DFT results

DFT (r2SCAN) predicts that the (013) surface of MgNiIn (space group Fddd) (no spin) has a WF of 3.89 eV.
r2SCAN+rVV10 gives Sc2NiGe (space group P2_1/m) a volumetric mass density of 5.15 g/cc, a signed distance to the hull of all other phases (positive above) of 166 meV/atom, a cohesive energy (E_coh) of 4.97 eV atom⁻¹ and an electronic density of states at the Fermi level N(EF) of 0.67 per eV per atom.
hybrid DFT (HSE06) predicts that G-La2Si2O7 (space group P21/c) has a calculated smallest direct band-gap energy Eg,dir of 7.01 eV, a volumetric mass density of 4.67 g/cc and a signed distance to the hull of all other phases (positive above) of -42 meV/atom. As measured, La2Si2O7 (P21/c) has a density of 4.71 g/cm³ (type G (pseudo-orthorhombic, P21/n), powder, X-ray density).
r2SCAN+rVV10 gives CaSn2F6 (space group P-1) a heat of formation of -3.06 eV atom⁻¹.
DFT (r2SCAN) gives zircon-type SmAsO4 a volumetric mass density of 5.79 g/cc and a signed distance to the hull of all other phases (positive above) of -262 meV/atom.
DFT (r2SCAN) gives 2H delafossite AgAlO2 a B0 of 175 GPa.
DFT (r2SCAN) gives SiSeS (space group P2_1/c) a G of 7 GPa and a Young's modulus E of 16 GPa.
r2SCAN+rVV10 predicts that the (110) surface of LiMgPtSb (space group F-43m) has a surface energy of 0.64 J/m^2.
DFT (r2SCAN) gives SrPt3Cu2 (21-30) (space group P6/mmm) a WF of 3.81 eV.
hybrid DFT (HSE06) predicts that chalcopyrite CuAlSe2 has a hole Fermi surface complexity factor (HSE06) of 0.9, a mh* in the lightest direction (HSE06) of 0.62 m_0, a largest principal hole effective mass (HSE06) of 0.98 m_0, a minimum same-k energy spacing between the topmost valence band and the next near the valence band maximum in HSE06 of 0.11 eV, an assured hole Fermi surface complexity factor (HSE06) of 0.9 and an assured hole density-of-states effective mass (HSE06) of 0.76 m_0.
DFT (r2SCAN) predicts that Ba6Y2Al4O15 (space group P2/c) has a mean atomic volume of 15.7 Å³ per atom.
DFT (r2SCAN) gives HfZn2Al (space group P4/mmm) a mean atomic volume of 16.1 Å³ per atom.
DFT (r2SCAN) predicts that B2 LiMg (1 1 0) (space group Pm-3m) (remark: on (110), next to Li and Mg) has an Ea(H2(g) dissociative adsorption, r2SCAN) of 0.312 eV, a r2SCAN TS energy for H2 dissociation relative to the gas-phase molecule and clean surface of 0.31 eV and an adsorption energy ΔE_ads of H2 dissociated into neighboring fragments, calculated with r2SCAN of -0.51 eV.
r2SCAN+rVV10 gives LiIrSn4 (space group I4/mcm) an A({001})/A_total from the Wulff construction of 11.1 %.
DD-r2SCANH with spin-orbit coupling predicts that AgBiP2Se6 (space group R-3) has a calculated Eg of 1.75 eV. In experiments on AgBiP2Se6 (R-3), the band gap is 1.4 eV (powder, 295 K, diffuse reflectance).
r2SCANh gives HfCd8Sn4Ge3P16 (space group I-4) a calculated Eg of 1.76 eV.
DFT (r2SCAN) gives SrMn2As2 (0 0 1) (space group I4/mmm) a surface energy of 0.62 J/m^2.
r2SCAN+U predicts that iseite (Mn2Mo3O8) has a largest local moment of 4.17 μB, a μ0M of 0.00 T and a magnetic energy difference ΔE = E_other − EFM (lowest-energy other order) of -12 meV per magnetic atom. As measured, Mn2Mo3O8 (P63mc) has an ordered moment of 4.2 μB (for Mn, with the two Mn sites' moments constrained to be equal, at 2 K, by neutron diffraction, on a powder).
DFT (r2SCAN) gives Y2Si2O7 (1 0 0) (space group P2_1/c) a surface energy of 1.13 J/m^2.
DFT (r2SCAN) gives CaPd3Cu2 (space group P6/mmm) a heat of formation of -0.37 eV atom⁻¹.
DFT (r2SCAN) gives the (10-10) surface of Fe3GaSn2 (space group P6/mmm) a WF of 4.50 eV.
DFT (r2SCAN) predicts that hcp Hf (10-13) (space group P6_3/mmc) has a WF of 3.49 eV. Experimentally, Hf (P63/mmc) has a work function of 3.9 eV (commercially pure, 0.2-3% Zr).
DFT (r2SCAN) gives CsBSe3 (space group P2_1/c) an electron self-trapping energy of 0.94 eV and an energy of the self-trapped electron level below the conduction band edge of 1.86 eV.
DFT (r2SCAN) predicts that Sr4Zr3O10 (1 0 1) (space group Fmm2) has a surface energy of 1.11 J/m^2.
DFT (r2SCAN) gives Ti5Rh6Al (1 1 0) (space group Immm) a WF of 3.51 eV.
DFT (r2SCAN) predicts that Co3Sn7 (space group Im-3m) has a G of 48 GPa and a Young's modulus E of 125 GPa.
DFT (r2SCAN) predicts that Cs2SmF5 (space group Pnma) has a G of 16 GPa and a Young's modulus E of 41 GPa.
DFT (r2SCAN) predicts that Mg8AgBe7Si16P32 (space group I-4) has a heat of formation of -0.41 eV atom⁻¹.
r2SCAN+U predicts that K2FeF5 (space group C2/m) has a G of 23 GPa and a Young's modulus E of 57 GPa.
DD-RSH-CAM predicts that MgAl2GeN4 (space group I-42m) has a calculated DD-RSH-CAM band gap of 5.49 eV.
r2SCAN+rVV10 gives Nd7Se8 (space group Fm-3m) (remark: 4f moments left out) a net magnetic moment μ of 0.00 μB per atom.
DFT (r2SCAN) predicts that Sc(TeO3)F (space group P21/m) has a heat of formation of -2.56 eV atom⁻¹.